First-principles data

orthorhombic MgGeAs2 (Pna21, orthorhombic) by HSE06@PBE => calculated electronic band gap 1.52 eV
zinc-blende GaAs (F-43m), (110) surface, 6.1 Å film by HSE06@PBE => calculated electronic band gap 0.90 eV [measured: bulk GaAs (sphalerite, F-43m): band gap 1.42 eV (298 K)]
1T-TiSSe, two-dimensional crystal, 2 layers by DFT (r2SCAN) => calculated electronic band gap 0.00 eV
cubic V12FeCoNi2 (Fm-3, cubic) by LAK => calculated electronic band gap 0.00 eV
InGaSe2, two-dimensional crystal by HSE06@PBE => calculated electronic band gap 2.15 eV
Mg3TeSe2 (Cmc21) by HSE06+D3(BJ) => calculated electronic band gap 3.40 eV
orthorhombic Mn2Fe3 (Fmmm, orthorhombic) by optB88-vdW => calculated electronic band gap 0.00 eV
3R-WSe2 (R3m) by HSE06@PBE => calculated electronic band gap 1.32 eV [measured: WSe2 (P63/mmc): band gap 1.22 eV (indirect)]
rhombohedral HfZrCN (11-20) (R3m, rhombohedral), 8.1 Å film by DFT-PBE => calculated electronic band gap 0.00 eV
GaAl2Sb3 (Imm2), (100) surface, 6.5 Å film by revPBE+D3 => calculated electronic band gap 0.00 eV
monoclinic TiGeO4 (P21/c, monoclinic) by DFT-PBEsol => calculated electronic band gap 1.45 eV
TiSi, slab cut parallel to the (100) plane, about 10 Å thick, with Al for the outermost Si by DFT-PBE => calculated electronic band gap 0.00 eV
hexagonal YNbN2S (11-20) (P-6m2, hexagonal), 7.3 Å film by DFT-PBEsol => calculated electronic band gap 0.69 eV
monoclinic Ge2SSe (P21/m, monoclinic), two-dimensional crystal, 2 layers by HSE06@PBE => calculated electronic band gap 1.73 eV [measured: bulk Ge2SSe (alloy, Pnma): band gap 1.28 eV (optical absorption)]
MnP-type PtGe (Pnma), (100) surface, 11.6 Å film by DFT-PBEsol => calculated electronic band gap 0.00 eV [measured: bulk PtGe (B31, Pnma): band gap 0 eV (a metal, no gap)]
hexagonal Sn (0001) (P63/mmc, hexagonal), 7.7 Å film, hydrogen-capped by DFT-PBE (remark: doubtful: the gap is so narrow that the bands may be crossed or inverted) => calculated electronic band gap 0.09 eV [measured: bulk Sn (α (gray tin)): band gap 0.0 eV]
cubic Cd3ZnSe4 (P-43m, cubic) by DFT-PBE => calculated electronic band gap 0.60 eV
alpha-GaTe, two-dimensional crystal, 1 layer by r²SCAN+D3(BJ) => calculated electronic band gap 1.79 eV [measured: GaTe (C2/m): band gap 1.67 eV (nanostructure, 4 layers, room-temperature photoluminescence peak)]
orthorhombic InS (Pnnm), (001) surface, 3.9 Å film by hybrid DFT (HSE06) => calculated electronic band gap 2.21 eV [measured: bulk InS (Pnnm): band gap 1.9 eV (single crystal, 300 K, optical measurements)]
WCoSi (Pnma), (100) surface, 6.0 Å film by PW91 => calculated electronic band gap 0.00 eV
Na3As-type Na3Sb (0001), 19.1 Å film by DFT (r2SCAN) => calculated electronic band gap 1.01 eV [measured: Na3Sb (hexagonal, Na3As type, P63/mmc): band gap 1.1 eV (n-type)]
trigonal AlIn2Ga9Se3S9 (P31m, trigonal) by r²SCANh => calculated electronic band gap 2.29 eV
InAs, (110) film, about 9 Å thick, with N for the outermost As by HSE06@PBE (remark: doubtful: the gap is so narrow that the bands may be crossed or inverted) => calculated electronic band gap 0.02 eV
orthorhombic Li2GeO3 (Cmc21, orthorhombic) by DFT (LDA) => calculated electronic band gap 3.69 eV [measured: optical gap 6.0 eV]